ReAlB4 [P6/mmm, no. 191]; rVV10 (remark: doubtful: it includes the strain energy of another functional's geometry); formation energy: 0.1 eV per atom
BaCuAs2 [Cmcm]; DFT-r2SCAN; wavenumber of the lowest-lying optical phonon at the Brillouin zone centre (negative if imaginary): 72.10 1/cm
CdPbGeO4 [Pmc2_1, no. 26], lattice parameters set to CdSnGeO4 values; DFT-PBEsol; wavenumber of the lowest-lying optical phonon at the Brillouin zone centre (negative if imaginary): 59.33 1/cm
RbLuO2 [P6_3/mmc, no. 194]; DFT-r2SCAN; average volume per atom: 16 Å3/atom; vs experiment: RbLuO2 (R-3m): volume = 15.98 Å³/atom (diffraction)
GdSc5TeO12 [P1]; HISS; max. atomic spin moment m_s: 6.901 Bohr magnetons; energy of mixing ΔE_mix (reference states: Gd6TeO12 and Sc6TeO12, both in space group R-3): 17.95 meV per atom
Cu2MgSiTe4 [I-42m, no. 121]; SCAN+rVV10; average volume per atom: 27 Å3/atom
HgMg3STe3 [P3m1]; MS-B86bl; formation energy: -0.8 eV per atom
ordered SrZn1.5Cd0.5O3 [C2, no. 5]; SevenNet-l3i5 (machine-learned potential); formation energy: -1.7 eV per atom
MgPd5 [Cmmm, no. 65], at 3 GPa; MS2; electronic DOS in a window of about ±0.2 eV centered on the Fermi energy: 0.946 states/eV per atom
In7P3As4 [R3m, no. 160]; DFT-PBEsol; incompressibility: 60 GPa
alpha-B [R-3m]; DFT (LDA); average volume per atom: 7 Å3/atom; vs experiment: volume = 7.32 Å³/atom (diffraction)
Bi2Se3 (bismuth selenide) [P2_1/m, no. 11]; r2SCAN+rVV10; formation energy: -0.4 eV per atom; vs experiment: Bi2Se3 (R-3m): formation enthalpy = -33.5 kcal/mol (298 K, high-temperature calorimetry)
RuPtO4 [Cmmm, no. 65], (001) plane strained biaxially by -2.4%; MS1; electronic DOS in a window of about ±0.2 eV centered on the Fermi energy: 0.574 states/eV per atom; E_strain: 18.43 meV per atom; direction-averaged in-plane stress σ_ip (positive for tension): -11.14 GPa
ordered Ba0.25Ca0.75ZnGe [C2/m, no. 12]; PET-OMat-S (machine-learned potential); aggregate shear-wave velocity V_S: 2.440 km s⁻¹; Debye temperature from elastic constants: 279.8 K
H6S2IBr [R3m, no. 160]; r2SCAN-L; directionally averaged hole effective mass (harmonic mean): 1.040 m0
FrBr2 [C2/m]; DFT-PBEsol; directionally averaged hole effective mass (harmonic mean): 0.909 m0; isotropic shear modulus μ (Hill approximation): 4.32 GPa; aggregate Young's modulus Y (VRH): 10.90 GPa; isotropic Poisson ratio (VRH): 0.262; longitudinal sound velocity v_l (polycrystalline): 1.682 km s⁻¹
Ta3W2Mo [Cmmm]; DFT-PBEsol; electronic DOS in a window of about ±0.4 eV centered on the Fermi energy: 0.656 states/eV per atom; isotropic shear modulus μ (Hill approximation): 98.04 GPa; aggregate Young's modulus Y (VRH): 260.9 GPa; highest phonon frequency at q = 0 for the cell used in the calculation: 233.8 1/cm; energy of mixing ΔE_mix (reference states: W5Mo and Ta5Mo, both in space group Cmmm): -111.7 meV per atom; isotropic Poisson ratio (VRH): 0.331
Rb2HSeI [P2_1/m, no. 11]; DFT-PBEsol; formation energy: -1.1 eV per atom
W2Cr3Mo [Amm2, no. 38]; PET-OMat-S (machine-learned potential); incompressibility: 249 GPa
TiAg [Pm-3m, no. 221]; DFT-r2SCAN; average volume per atom: 17 Å3/atom; vs experiment: TiAg (P4/mmm): volume = 17.17 Å³/atom (diffraction)
Cd6S3Se2Te [P31m]; DFT-PBEsol (remark: without LO-TO splitting); top zone-centre optical mode: 264 1/cm
ordered Hf0.5Zr0.5S2 [P2/m, no. 10], uniaxial strain ε = -1% along [010]; SevenNet-0+D3(BJ) (machine-learned potential); E_strain: 0.742 meV per atom; axial stress under uniaxial loading (tensile positive): -1.102 GPa
Ba2AuP [R3m, no. 160]; PET-OMAD-S (machine-learned potential) (remark: without LO-TO splitting); top zone-centre optical mode: 202 1/cm
PInO3 [Cmc2_1, no. 36]; MACE-MPA-0+D3(BJ) (machine-learned potential); formation energy: -1.9 eV per atom